1. NaPS3 [R-3]: r2SCAN, on the structure from HSE06, of the electrons alone, at long wavelengths n_r2SCAN 2.628, Δn (r2SCAN) 0.833
2. Ti5Sn2Si [I4/mcm]: DFT-PBE net spin moment 0.00 Bohr magnetons per atom
3. BeHF3 [Pnma]: DFT-PBE volume per atom 9.6 Å^3/atom
4. BaIrSbF [P4/mmm]: DFT (r2SCAN) volume per atom 22.8 Å^3/atom
5. LaMnCoSi2 [P4/nmm]: DFT (r2SCAN) (remark: the magnetic order is undecided) site magnetic moment (max.) 3.60 μ_B, μ_0M_s 0.08 T, absolute value of the spin polarization at E_F 12 %, E(lowest non-FM order) − E(FM) -105.4 meV per magnetic atom
6. VCl4 [P2/m]: r2SCAN+rVV10 site magnetic moment (max.) 0.96 μ_B, μ_0M_s 0.00 T, E(lowest non-FM order) − E(FM) -2 meV per magnetic atom
7. CoCl2 [I-42d]: r2SCAN+rVV10 site magnetic moment (max.) 2.44 μ_B, μ_0M_s 0.00 T, E(lowest non-FM order) − E(FM) -33 meV per magnetic atom [observed: CoCl2 (rhombohedral, R-3m): ordered moment 3 μB (for Co, neutron diffraction)]
8. MgHfO3 [R3c]: r2SCAN0 volume per atom 11.2 Å^3/atom
9. BiAlBr4 [P31]: hybrid DFT (HSE06) calculated smallest valence-to-conduction band separation at the same k-point 2.03 eV
10. U3Fe3Sb4 [I-43d]: DFT-PBE mass density 11.19 g/cm^3, formation energy ΔE_cp relative to the most competing phases -48 meV per atom, atomisation energy per atom 4.72 eV atom⁻¹, electronic DOS g(E_F) 0.62 per eV per atom
11. LaCrO3 [Pnma]: DFT-PBE mass density 6.66 g/cm^3, formation energy ΔE_cp relative to the most competing phases -77 meV per atom, atomisation energy per atom 6.32 eV atom⁻¹ [observed: density 6.74 g/cm³ (perovskite)]
12. BaRh3Pb2 [P6/mmm]: DFT (r2SCAN) calculated bandgap energy 0.00 eV
13. SrAgP [P63/mmc]: hybrid DFT (HSE06) volume per atom 23.4 Å^3/atom [observed: volume 23.09 Å³/atom (diffraction)]
14. BaVO3 [Pm-3m]: DFT (r2SCAN) mass density 6.44 g/cm^3, formation energy ΔE_cp relative to the most competing phases 77 meV per atom, atomisation energy per atom 6.00 eV atom⁻¹, electronic DOS g(E_F) 0.30 per eV per atom
15. HfTiS2 [P-6m2]: DFT (r2SCAN) formation enthalpy -1.67 eV atom⁻¹
16. Li2ReO3 [P4/mmm]: r2SCAN linear response, Monte Carlo Néel temperature from linear-response theory 1190 K
17. Mn2SnS4 [Cmmm]: r2SCAN+rVV10 volume per atom 19.8 Å^3/atom
18. MgMn(HF2)2F2 [P4/mnc]: PBE0 calculated smallest valence-to-conduction band separation at the same k-point 6.36 eV, mass density 2.66 g/cm^3
19. CsNaMn4P4 [I4mm]: DFT (r2SCAN) mass density 3.59 g/cm^3, formation energy ΔE_cp relative to the most competing phases 65 meV per atom, atomisation energy per atom 3.42 eV atom⁻¹, electronic DOS g(E_F) 0.70 per eV per atom
20. K2NiF4-type Sr2CoO4: DFT (r2SCAN) net spin moment 0.29 Bohr magnetons per atom
21. La2LuScO6 [P21/c]: DFT-PBE net spin moment 0.00 Bohr magnetons per atom
22. TaMn2B [Fm-3m]: DFT (r2SCAN) mass density 11.10 g/cm^3, atomisation energy per atom 4.87 eV atom⁻¹, electronic DOS g(E_F) 0.577 per eV per atom
23. Sr3Bi2Fe2O9 [Imm2]: DFT (r2SCAN) site magnetic moment (max.) 3.50 μ_B, μ_0M_s 0.00 T, absolute value of the spin polarization at E_F 0.0 %, E(lowest non-FM order) − E(FM) -232 meV per magnetic atom
24. BiAl4Se5 [Pmm2], gap: HSE06, wavelength: 589, thickness: 500: r2SCAN+rVV10 with independent particles and HSE06's gap, at long wavelengths zero-frequency IPA refractive index n(0) 2.60, zero-frequency birefringence at the independent-particle level 0.100